Simulation summary

When MgBeSi2As4 (space group I-4) is calculated with BEEF-vdW, the softest optical mode frequency at q = 0 (negative if unstable) is 93.05 cm⁻¹.

We ran MS0 on ordered In0.75Ga0.25Te0.5Se0.5 (space group Cm) (remark: doubtful: it includes the strain energy of another functional's geometry) and found that its heat of formation is -0.41 eV per atom.

When ordered Sn0.25Si0.75 (space group Pmn2_1) is calculated with HSE06 hybrid DFT, the calculated band gap is 0.70 eV.

When MgZnS2 (space group P3m1) (at 4 GPa) is calculated with PBEsol+D3(BJ), the mean atomic volume is 19.3 Å3/atom.

We ran DFT (PBEsol) on MgYAu2Zn2 (space group P-3m1) and found that its mean atomic volume is 18.4 Å3/atom.

We ran TASK on ordered Mg0.5Zn0.5O (space group P-4m2) (biaxially strained by -1.5% in the (001) plane) and found that its calculated band gap is 3.25 eV. Experiment gives Mg0.5Zn0.5O (alloy) a band gap of 4.5 eV (film).

When luzonite-type In0.25Ga0.75N is calculated with DFT-LDA, the calculated band gap is 1.13 eV. When In0.25Ga0.75N (alloy, P63mc) is measured, the band gap is 2.55 eV (film, 105 nm, 295 K, optical transmission).

When W2Mo (space group P4/mmm) is calculated with DFT (PBEsol), the density of states within about 0.2 eV of the Fermi energy is 0.512 states/eV per atom, the Drude ħω_p (rms average over x, y and z) is 7.735 eV, the Drude ħω_p (ab-plane component) is 7.701 eV, the Drude plasma energy ħω_p along the c axis is 7.804 eV, the mean ρ_0 × λ over crystal directions is 7.214 10⁻¹⁶ Ω m² and the ρ_0λ within the basal plane is 7.368 10⁻¹⁶ Ω m².

When Cu2ZnGeTe4 (space group I-4) (-1% biaxial strain in the (001) plane) is calculated with DFT (PBEsol), the calculated band gap is 0.00 eV.

When V10CuAg (space group C2/m) is calculated with rev-vdW-DF2, the density of states within about 0.4 eV of the Fermi energy is 1.125 states/eV per atom.

We ran r2SCAN meta-GGA on inverse Heusler Mn2CoSi (space group F-43m) (remark: doubtful) and found that its density of states within about 0.2 eV of the Fermi energy is 0.455 states/eV per atom, its Fermi velocity averaged over the Fermi surface is 2.638 10⁵ m/s, its spin polarization near E_F is 100 % and its largest local magnetic moment (spin contribution) is 3.166 μB.

We ran SevenNet-0 (machine-learned potential) on BaGa2O4 (space group P6322) (remark: without LO-TO splitting) and found that its highest optical phonon frequency at Γ is 825 cm⁻¹.

We ran PET-OMat-S (machine-learned potential) on ordered In0.75Ga0.25As0.25P0.75 (space group R3m) and found that its heat of formation is -0.24 eV per atom.

We ran SevenNet-0+D3(BJ) (machine-learned potential) on beryllium sulfide (space group P-3m1) ((0001) biaxial strain, ε_∥ = -3%, ε_⊥ = 0) and found that its softest optical mode frequency at q = 0 (negative if unstable) is 167.4 cm⁻¹.

We ran DFT (PBEsol) on B2 rhodium aluminide and found that its elastic stiffness c44 is 120.1 GPa, its ν_VRH is 0.297, its polycrystalline P-wave velocity is 6.496 km/s, its isotropic aggregate V_S is 3.493 km/s and its elastic Debye temperature θ_D is 492.1 K.

We ran rev-vdW-DF2 on ScZr2HgN (space group P4/mmm) and found that its mean atomic volume is 17.7 Å3/atom.